According to revPBE+D3(BJ), the (11-20) face of ilmenite-type lithium metaarsenate (4.8 Å thick film) has an ionization potential (IP) of 7.47 eV. At the PBE+D3 level, the (0001) face of quartz (silica) (P3221) (5.5 Å thick film) shows an ionization potential (IP) of 8.23 eV. Measurements on SiO2 (amorphous) find an ionisation energy of 9.4 eV. At the GGA-PBE level, the (100) face of CdHg4Te5 (I-4m2) (9.4 Å thick film) shows an ionization potential (IP) of 5.03 eV. At the GGA-PBEsol level, a two-dimensional crystal of orthorhombic germanium selenide (number of layers: 2) shows an ionization potential (IP) of 4.57 eV. As measured, GeSe (orthorhombic layered, Pnma) has an ionisation energy of 5.48 eV (XPS). At the GGA-PBE level, the (11-20) face of SnGe2SeTe2 (P3m1) (6.3 Å thick film) shows an ionization potential (IP) of 4.85 eV. According to GGA-PBE, the (010) face of AlGa3N4 (Cm) (4.8 Å thick film) has an ionization potential (IP) of 5.51 eV. At the revPBE level, the (010) surface of Na2CdSnSe4 (C2/m) (6.0 Å film) shows an ionization potential (IP) of 4.33 eV. At the HSE level, the (110) face of ZrNF (zirconium nitride fluoride) (F-43m) (7.3 Å thick film) shows an ionization potential (IP) of 5.96 eV. At the PBE+D3(BJ) level, the (11-20) face of InGaSb2 (P3m1) (6.7 Å thick film) shows an ionization potential (IP) of 4.75 eV. At the GGA-PBEsol level, the (11-20) face of Sn2GeSi (R3m) (hydrogen-terminated film, 6.4 Å thick) shows an ionization potential (IP) of 4.72 eV. At the LDA level, a thin (001)-oriented layer of PbF2 (lead fluoride) (~8 Å thick, outermost Pb replaced by Cd) shows an ionization potential (IP) of 7.59 eV. According to GGA-PBEsol, the (100) face of YAgTe2 (P-421m) (13.8 Å thick film) has an ionization potential (IP) of 5.36 eV. According to r²SCAN, the (010) face of PbZnO2 (P21/m) (9.2 Å thick film) (remark: doubtful: the cells may differ in a second way, such as a distortion that only some of them made, so their differences needn't come from the stated change) has an ionization potential (IP) of 5.45 eV. According to HSE06@PBE, the (110) face of AlSb (aluminum antimonide) (8.8 Å thick film) has an ionization potential (IP) of 5.19 eV. Measurements on it find an ionisation energy of 5.22 eV ((110) face). At the HSE03 level, the (010) surface of SnO2 (Pbca) (14.5 Å film) shows an ionization potential (IP) of 9.18 eV. In experiments on SnO2 (P42/mnm), the ionisation energy is 7.9 eV (valence band maximum relative to vacuum). At the LDA level, a two-dimensional crystal of BiBr3 (bismuth bromide) (C2/m) (number of layers: 2) shows an ionization potential (IP) of 6.98 eV. At the HSE level, the (0001) face of hexagonal lanthanum chloride (8.6 Å thick film) shows an ionization potential (IP) of 7.95 eV. At the HSE level, the (110) face of zincblende cadmium sulfide (10.3 Å thick film) shows an ionization potential (IP) of 6.57 eV. In the lab, CdS (phase not stated) shows an ionisation energy of 6.7 eV (single crystal, (110) face, 1x1 surface). At the PBE+D3(BJ) level, a two-dimensional crystal of InTe (indium monotelluride) (P63/mmc) (1 layer thick) shows an ionization potential (IP) of 5.46 eV. According to GGA-PBE, a two-dimensional crystal of Bi3SbS6 (remark: doubtful) has an ionization potential (IP) of 5.48 eV. According to GGA-PBE, the (11-20) face of GaAlNAs (P3m1) (7.1 Å thick film) has an ionization potential (IP) of 4.85 eV. At the optB88-vdW level, a two-dimensional crystal of 1T-hafnium disulfide (1 layer thick) shows an ionization potential (IP) of 6.62 eV. According to GGA-PBEsol, the (010) surface of BeHgZnTe3 (Cm) (6.4 Å film) has an ionization potential (IP) of 5.19 eV. According to GGA-PBE, the (100) surface of CdHgS2 (Pmn21) (12.7 Å film) has an ionization potential (IP) of 5.84 eV.